Simulation summary

Compound & Space group & Case & Functional & Remark & Result & measured \\
\hline
FrK₃Br₄ & #65 & fixed FrRb₃Br₄ cell & B1WC & - & theoretical VBM–CBM gap 5.14 eV & - \\
Zr₂NiSi & #11 & - & PBEsol & - & Debye temperature from elastic constants 397.7 K & - \\
Mo₂Ru₃ & #139 & - & r2SCAN-L & doubtful: it includes the strain energy of another functional's geometry & formation energy 0.23 eV per atom & - \\
InGa₃As₂Sb₂ & #38 & - & r2SCAN+D4 & - & formation energy -0.27 eV per atom & - \\
CdAlSbSe & #160 & - & PBEsol & - & formation energy -0.37 eV per atom & - \\
BaIrRhO₆ & #149 & - & HISS+SOC & doubtful & theoretical VBM–CBM gap 0.33 eV & - \\
Ba4As2HBr & R-3m & - & HSE06 & without LO-TO splitting & highest phonon wavenumber at q = 0 (without LO–TO splitting) 582 cm⁻¹ & - \\
Mg₂CdZnTe₄ & #25 & applied [010]–[100] shear of +1.12% & HSE06 & - & theoretical VBM–CBM gap 2.37 eV & - \\
LaIr₂B₂N & #139 & +1.6% [001] uniaxial strain, lateral dimensions fixed & HSE03 & - & theoretical VBM–CBM gap 0.00 eV & - \\
ZrPtSn & #189 & - & SevenNet-0 (machine-learned potential) & doubtful: it relaxed to a cell whose proportions differ from the given one's by over 8%; without LO-TO splitting & highest phonon wavenumber at q = 0 (without LO–TO splitting) 178 cm⁻¹ & - \\
MoPt₂ & #139 & - & HSE06 & doubtful: it includes the strain energy of another functional's geometry & formation energy -0.26 eV per atom & - \\
BaCaAuSb & F-43m & - & PBEsol & - & harmonic mean of the directional hole effective masses 0.225 m0; polycrystalline shear modulus in the Voigt-Reuss-Hill approximation 15.06 GPa; Hill-averaged Young's modulus 40.42 GPa; C11 79.65 GPa; C12 24.30 GPa & - \\
Ba₄Zn₂SbAsBi₂ & #8 & - & PET-OMAD-S (machine-learned potential) & - & lowest optical phonon frequency at Γ (imaginary shown as negative) 36.74 cm⁻¹ & - \\
GaB₃P₂Sb₂ & #35 & - & optPBE-vdW & doubtful: it includes the strain energy of another functional's geometry & formation energy 0.20 eV per atom & - \\
Sr₂CdO₂ClBr & #107 & fixed Sr₂ZnO₂ClBr cell & r2SCAN & - & lowest optical phonon frequency at Γ (imaginary shown as negative) -161.4 cm⁻¹; orientationally averaged electronic relative permittivity εr,∞ 3.692; static refractive index n(0) averaged over directions 1.921; ne − no 0.007 & - \\
TaAl₃ & #123 & - & HSE06 & - & average volume per atom 16.6 Å³/atom & TaAl3 (I4/mmm): volume 15.75 Å³/atom (293 K, diffraction) \\
Sn₂S & #194 & - & PET-OMAD-S (machine-learned potential) & - & lowest optical phonon frequency at Γ (imaginary shown as negative) -79.81 cm⁻¹ & - \\
TiTaMoAl & F-43m & - & LDA & doubtful & mean carrier speed at the Fermi energy 2.438 10⁵ m/s & - \\
BaZnOPo & P63mc & - & PBEsol+U & - & harmonic mean of the directional hole effective masses 0.231 m0 & - \\
ScNiCoIn & #216 & - & GAM & - & lowest optical phonon frequency at Γ (imaginary shown as negative) 172.9 cm⁻¹ & - \\
NaLaIn₂Br₆ & #146 & - & HSE06 & - & theoretical VBM–CBM gap 4.25 eV & - \\
Mg3ZnSe2Te2 & R3m & - & PBEsol & - & conduction-band effective mass 0.14 m0 & - \\
ScRh₂NiB & #123 & under biaxial strain of -1.5% in the (110) plane & r2SCAN & - & strain component in the direction normal to (110) 1.298 % & - \\
NbSi₂C₃ & #119 & - & PBEsol & - & average volume per atom 11.6 Å³/atom & - \\